1. cubic SrVO3 (space group Pm-3m): PBEsol volume 11.2 Å³ per atom; vs experiment: volume = 11.35 Å³/atom (diffraction)
2. cubic Ag1 F6 Tl1 V1 (space group F-43m): LDA volume 16.1 Å³ per atom
3. Sr2CuGaO3S (space group P4/nmm): SevenNet-l3i5 (machine-learned potential) volume 15.1 Å³ per atom
4. triclinic C6H10INO2 (space group P-1): HSE06+D3 volume 10.2 Å³ per atom; vs experiment: volume = 10.57 Å³/atom (293 K, diffraction)